V2SeS [Pmmn], +0.8% biaxial strain in the (010) plane | PET-OMAD-S (machine-learned potential) | volume: 14 Å³/atom
Ba2SrO3 [#164], under an applied pressure of 2 GPa | SevenNet-l3i5 (machine-learned potential) | volume: 20 Å³/atom
PdSeS [#14], -1% uniaxial strain parallel to [001] | rVV10 | volume: 21 Å³/atom
ZnPbO2 [#99], under an applied pressure of 3 GPa | PBEsol | volume: 15 Å³/atom
rock-salt SiC [Fm-3m] | PBEsol | volume: 8 Å³/atom; vs measured: SiC (51-layer polytype, R3m): volume = 10.34 Å³/atom (diffraction)
KCu4Se3 [#123] | MACE-MPA-0 (machine-learned potential) | volume: 20 Å³/atom
Ni2Cu3Al3 [#99], under an applied pressure of 5 GPa | PET-OMat-S (machine-learned potential) | volume: 12 Å³/atom
sinoite (Si2N2O) | PET-MAD-S 1.6 (machine-learned potential) | volume: 12 Å³/atom; vs measured: volume = 11.82 Å³/atom (diffraction)
FeNi9 [P-6m2] | PBE | volume: 11 Å³/atom
Nb2MoGe2Si4 [#8] | PET-OMAD-S (machine-learned potential) | volume: 15 Å³/atom
polar orthorhombic ZrO2, under an applied pressure of 7.5 GPa | PET-OMAD-S (machine-learned potential) | volume: 11 Å³/atom; vs measured: ZrO2 (Pca21) at ambient pressure: volume = 11.28 Å³/atom (diffraction)
Pb6SSe5 [#12], under an applied pressure of 2 GPa | GFN1-xTB (tight binding) | volume: 25 Å³/atom
HgBe4Te5 [#119] | SevenNet-l3i5 (machine-learned potential) | volume: 25 Å³/atom
Li3AgCl4 [#166] | SevenNet-l3i5+D3(BJ) (machine-learned potential) | volume: 17 Å³/atom
PbZrO3 [Amm2] | PW91 | volume: 15 Å³/atom; vs measured: volume = 14.36 Å³/atom (diffraction)
MgPtAgGa [#216], under an applied pressure of 2 GPa | optB88-vdW | volume: 17 Å³/atom
Ni4Mn3SnO12 [#204] | PBE+U | volume: 10 Å³/atom
W4S5Se3 [#156] | PBE+D3(BJ) | volume: 18 Å³/atom
Fe2CO [#166] | PET-OMat-S (machine-learned potential) | volume: 10 Å³/atom
SnGe2SiO8 [#12], under biaxial strain of +0.5% in the (001) plane | r2SCAN | volume: 10 Å³/atom
CoPt4Ni3Si8 [#6], +2.4% uniaxial strain parallel to [001] | PET-OMat-S (machine-learned potential) | volume: 14 Å³/atom
TaSi2C3 [#156], under biaxial strain of -2.4% in the (0001) plane | PET-MAD-S 1.6 (machine-learned potential) | volume: 11 Å³/atom
MgZn2O3 [#186] | PBE | volume: 12 Å³/atom
PbZnSe2 [#160] | rev-vdW-DF2 | volume: 27 Å³/atom
zinc blende GaBi, under biaxial strain of -2% in the (110) plane | RPBE | volume: 35 Å³/atom
B4SbP3 [#215], under biaxial strain of +3% in the (110) plane | PBE | volume: 14 Å³/atom
Mo4Se5S3 [#8], +1% uniaxial strain parallel to [010] | PET-MAD-S 1.6+D3(BJ) (machine-learned potential) | volume: 20 Å³/atom
Ge3Sb4 [#159] | r2SCAN | volume: 32 Å³/atom
LiPdIn2 [Fm-3m] | PET-OMAD-S (machine-learned potential) | volume: 17 Å³/atom
CoRu3Si8 [#47] | PBEsol | volume: 14 Å³/atom
Ni2In3 [#164], under an applied pressure of 9 GPa | LDA | volume: 16 Å³/atom; vs measured: Ni2In3 (P-3m1) at ambient pressure: volume = 17.65 Å³/atom (diffraction)
hexagonal VB2 | PBEsol | volume: 8 Å³/atom; vs measured: volume = 7.93 Å³/atom (295 K, diffraction)